Computed values

With DFT-HSE06, we obtain for TlPbZrTaO6 in Ama2 a computed lowest direct bandgap of 3.04 eV and a crystallographic density Dx of 9.28 g/cm3.
With DFT-HSE06, we obtain for BaCaTiO4 in P21/c a computed lowest direct bandgap of 5.92 eV.
In experiments on InS (Pnnm), the smallest direct gap is 2.44 eV (single crystal, 300 K, optical measurements). With DFT-HSE06, we obtain for InS in Pnma a computed lowest direct bandgap of 2.42 eV.
Calculations on KMoF7 in R3 with DFT-HSE06 yield a computed lowest direct bandgap of 5.33 eV.
With DFT-HSE06, we obtain for CuCdSi3Sb5 in P1 a computed lowest direct bandgap of 0.81 eV.
With r²SCAN+rVV10, we obtain for CuAgAsP3 in P-1 a computed lowest direct bandgap of 0.57 eV.
Calculations on Mg2AlSbN4 in I-4 with DFT-HSE06 yield a computed lowest direct bandgap of 3.34 eV and a computed fundamental gap including spin–orbit effects of 3.34 eV.
With DFT-HSE06, we obtain for CuPtO2 in Pmna a computed lowest direct bandgap of 2.87 eV and a computed fundamental gap including spin–orbit effects of 2.41 eV.